DFT results

trippkeite CuAs2O4 was studied in r2SCAN+U (remark: without LO-TO splitting), where its highest zone-center phonon frequency equals 798 cm⁻¹. In the lab, CuAs2O4 (P42/mbc) shows a highest zone-centre phonon of 806.4 cm⁻¹ (tetragonal trippkeite (schafarzikite type), 295 K, Raman spectroscopy).
rock-salt NaF was studied in rVV10 (remark: without LO-TO splitting), where its highest zone-center phonon frequency equals 255 cm⁻¹. In the lab, NaF (Fm-3m) shows a highest zone-centre phonon of 250.5 cm⁻¹.
chalcopyrite CdSiP2 was studied in RPBE (remark: without LO-TO splitting), where its highest zone-center phonon frequency equals 448 cm⁻¹.
rock-salt RbF in Fm-3m, cubic was studied in LAK (remark: without LO-TO splitting), where its highest zone-center phonon frequency equals 172 cm⁻¹. In the lab, it shows a highest zone-centre phonon of 156 cm⁻¹ (far-infrared reflection).